* triclinic Sc₄As₂S₃ in P1̄: r2SCAN+rVV10 energy of formation -1.91 eV per atom
* monoclinic Sc₂S₅ in C2: r2SCAN+rVV10 net moment 0.00 μB per atom
* Sr2Lu2O5 in Cmcm: r2SCAN meta-GGA energy of formation -3.44 eV per atom
* GdGaO2 in P2/m: r2SCAN meta-GGA (remark: the magnetic order is undecided) largest atomic moment 6.84 μB, magnetisation 0.00 T, size of the spin polarisation at Fermi level 2 %, lead of parallel spins over the best other order -3 meV per magnetic atom
* famatinite Cu₃SbS₄ in I4̄2m: r2SCAN+rVV10 volume 19.1 Å³ per atom [lab value: volume = 19.49 Å³/atom (diffraction)]
* Sc16RhGa6Al9 in Fm-3m: r2SCAN meta-GGA density 4.10 g/cm³, energy above competing phases 72 meV/atom, cohesive energy 4.28 eV/atom, states at Fermi level 0.35 per eV per atom
* orthorhombic SnV₂O₅ in Pmmn: r2SCAN+U+rVV10 calculated least direct gap 2.05 eV
* trigonal Sc₃Co₄Pd₂In₃ (011̄3) surface in P3̄m1: r2SCAN meta-GGA surface energy 1.69 J/m²
* V3Ni in Pm-3n: r2SCAN meta-GGA energy of formation -0.17 eV per atom
* tetragonal Bi₃O₂S₂Cl in I4mm: r2SCAN+rVV10 density 7.55 g/cm³, energy above competing phases -1 meV/atom, cohesive energy 3.66 eV/atom
* triclinic SrZr₃CS₅ in P1̄: r2SCAN meta-GGA density 4.28 g/cm³, cohesive energy 5.89 eV/atom, states at Fermi level 0.076 per eV per atom
* tetragonal TiPt₅Ge in P4/mmm: r2SCAN meta-GGA net moment 0.00 μB per atom